Simulation summary

crystal	symmetry	method	result	measured
cubic Nb3Fe3C	No. 227	r2SCAN meta-GGA	ρ_calc 8.01 g/cm3; formation energy with respect to competing phases 3 meV/atom; cohesive energy 6.11 eV/atom; N(E_F) 0.50 per eV per atom	-
cubic MoP2O7	No. 205	r2SCAN+U	V/N 14 Å³/atom	volume = 12.53 Å³/atom (diffraction)
tetragonal Hg2CdZnSe4	No. 121	HSE06 hybrid DFT	calculated E_g (direct) 0.78 eV	-
BC	P63mc	DFT (PBE)	V/N 7 Å³/atom	-